| crystal | space group | experimental value | functional | static εr |
|---|---|---|---|---|
| BaZrGe3O9 | P-6c2 | static permittivity 9.45 (polycrystal, microwave resonance) | r²SCAN | 10.4 |